Simulation summary

zinc manganite (I4_1/amd) | r2SCAN+U | atomic volume 10.8 Å^3/atom [experiment: volume 10.80 Å³/atom (diffraction)]
AlF3 (Cmcm), interstitial Cu, in the growth that favours it most | r2SCAN with HSE06 band edges | charge-state +2 formation energy (EF at the VB maximum) -5.24 eV | charge-state +1 formation energy (EF at the VB maximum) -3.04 eV | charge-state 0 formation energy (EF at the VB maximum) 3.89 eV | charge-state -1 formation energy (EF at the VB maximum) 13.07 eV
Cs3NiF7 (210) (P4/mbm), top layer Cs, then CsF (out of CsNiF), F and 2 F, from the bulk band edges | r2SCAN+U | EA 4.62 eV
Ca4MgSi2N6 (Fddd), missing Mg atom | r2SCAN with HSE06 band edges | unpaired-electron count n_unp at a net charge of -1 1 | unpaired-electron count n_unp at a net charge of -2 0.00
yttrium platinum antimonide (F-43m), O-for-Sb substitution, at the chemical potential limit most favorable to the defect | r2SCAN with HSE06 band edges | E_form (EF at midgap) 3.93 eV
Sr2YAlTe5 (Cmc2_1), Sr-on-Y antisite defect | r2SCAN+rVV10 with HSE06 band edges (remark: further charges may be stable) | transition level ε(0/-1) measured from the VBM 0.18 eV | transition level ε(0/-1) measured down from the CBM 1.58 eV
Cu2B2SeS3 (C2), Si-for-B substitution | r2SCAN with HSE06 band edges | E_ZPL (hole capture, initial charge -1) 1.90 eV | reorganisation energy λ for hole capture by a centre of charge -1 0.43 eV | mean phonon energy ħω for hole capture at q = -1 29 meV | lower limit of the Huang-Rhys parameter for hole capture at q = -1 14.8 | classical NMP hole-capture barrier (initial charge state -1) 1.24 eV | Eem (radiative h⁺ capture, initial charge -1) 1.46 eV
Li2U3O7(PO4)2 (103) (I4_1/amd), top layer O, then Li, UO3 (out of U2O5), O, P, O, UO2 (out of U2O5), O, OP and UO4 | DFT (r2SCAN) | vertical relaxation of surface oxygen (negative towards the centre of the slab) 0.02 angstrom
HgCd3Te4 (P-4m2), missing Te atom, Wyckoff site 2g, x = 0, y = 0.5, z = 0.13 | r2SCAN+rVV10 with HSE06 band edges | transition level ε(+2/0) measured from the VBM 0.36 eV | transition level ε(+2/0) measured down from the CBM 0.75 eV
Ba5Re3O15Cl (P6_3cm), missing O atom, 12d: 0.13, 0.39, 0.94 | hybrid DFT (HSE06) (remark: further charges may be stable) | transition level ε(+2/+1) measured from the VBM 2.19 eV | transition level ε(+2/+1) measured down from the CBM 1.91 eV | transition level ε(+1/0) measured from the VBM 3.03 eV | transition level ε(+1/0) measured down from the CBM 1.07 eV
TiTaC2 (110) (P4/mmm), top layer TiTaC2, then TiTaC2 | DFT (r2SCAN) | direction-averaged surface stress (tensile positive) 4.1 N/m
Ag2PdSnF8 (110) (P-1), top layer F, then F and F, from the bulk band edges | hybrid DFT (HSE06) | EA 4.87 eV
cubic La2O3 (Ia-3), N on O's site | hybrid DFT (HSE06) | ZPL energy for electron capture by the 0 charge state 2.73 eV | reorganisation energy λ for electron capture by a centre of charge 0 0.96 eV | mean phonon energy ħω for electron capture at q = 0 45 meV | HR factor S, lower limit (e⁻ capture, charge state 0) 21.6 | classical barrier for electron capture by multiphonon emission at a center of charge 0 0.82 eV | free-to-bound emission peak (radiative electron capture, initial q = 0) 1.77 eV
CaBi3O6 (3-2-12) (R-3), top layer a half layer of O, then 2 O (out of 3 O), O (out of 3 O), a half layer of O and O | DFT (r2SCAN) | direction-averaged surface stress (tensile positive) -0.3 N/m
WFeP8 (11-20) (P-31c), top layer P, then P and P | DFT (r2SCAN) | direction-averaged surface stress (tensile positive) 2.2 N/m
InGeTaS5 (101) (P-1), top layer 3 S, then InS2, from the bulk band edges | hybrid DFT (HSE06) | EA 5.29 eV